Computed values

We ran BEEF-vdW on a (1 0 0)-oriented surface of Ni3Cu4 (space group C2/m) (4.1 Å thick) and found that its work function φ is 4.83 eV.

When the (110) surface of CsRbTe3 (space group Cmc21) (6.8 Å film) is calculated with AM05, the conduction band minimum below the vacuum level is 2.43 eV.

When NiMoO4 (space group Cmcm) is calculated with PET-OMat-S (machine-learned potential), the volume is 13.2 Å3/atom.

We ran rVV10 on a 2D sheet of ordered PdTeSe0.5S0.5 (space group P3m1) (2-layer stack) and found that its electronic density of states near the Fermi level (within about 0.2 eV) is 0.459 states/eV per atom.

We ran r2SCAN meta-GGA on WIr3Co2 (space group C2/m) and found that its closest atom–atom distance is 2.567 Å.

We ran HSE06 hybrid DFT on S_O in cubic BaSnO3 (space group Pm-3m) (with 4.17% sulfur) and found that its calculated maximum bandgap in the neighbourhood of the Fermi energy is 1.803 eV and its calculated gap between the highest occupied and lowest unoccupied levels is 1.803 eV. When undoped BaSnO3 (cubic perovskite, Pm-3m) is measured, the band gap is 2.99 eV (single crystal, 300 K, optical absorption).

When Ba2LaFeO6 (space group Fm-3m) is calculated with PBEsol+DMFT, the long-time d-shell moment in the paramagnet (maximum over sites) is 2.960 μB and the largest equal-time local magnetic moment of any d shell is 3.210 μB.

We ran DFT-LDA on neutral Po_i in zinc-blende BePo (supercell size: 32 atoms, chemical potential limit: Po-rich) (remark: doubtful: it includes the strain energy of another functional's geometry) and found that its ΔEf is 6.11 eV.

We ran vdW-DF-C09 on Sb_Si (next to 4 Mo, 3 Si and 3 Ti) in Ti4Mo2Si5 (space group C2/c) (1-in-20 replacement) and found that its electronic density of states near the Fermi level (within about 0.4 eV) is 0.527 states/eV per atom.

We ran vdW-DF-cx on a (110) surface slab of MnPtCuAl (film thickness ~11 Å) and found that its net magnetization is 0.96 μB/atom.

We ran DFT (PBEsol) on a neutral F vacancy (2-fold site) in CsPb2F5 (space group I4/mmm) (32-atom cell, from the pure elements) and found that its ΔEf is 4.95 eV.

When a (1 0 0)-oriented surface of Y2HfGa2 (space group P4/mbm) (7.3 Å thick) is calculated with r²SCAN+SOC, the calculated VBM–CBM gap is 0.00 eV.

We ran HSE06 hybrid DFT on neutral Hf_Zr (site 1 of 2) in HfZr2MoC4 (space group R3m) (pure-element reservoirs, 32-atom supercell) (remark: doubtful: it includes the strain energy of another functional's geometry) and found that its ΔEf is -0.12 eV.

We ran r2SCAN meta-GGA on neutral V_Se in IrGeSe (space group P-1) (pure-element reservoirs, 36-atom supercell) and found that its ΔEf is 3.65 eV.

When Ag_Rh in Ir5Rh (space group Amm2) (1-in-6 replacement) is calculated with r2SCAN meta-GGA, the electronic density of states near the Fermi level (within about 0.4 eV) is 1.204 states/eV per atom.

When a (1 0 0)-oriented surface of ordered ZnSn0.5Si0.5As2 (space group I-42m) (14.2 Å thick) is calculated with r²SCAN+D3(BJ), the surface energy per unit area is 1.01 J/m^2.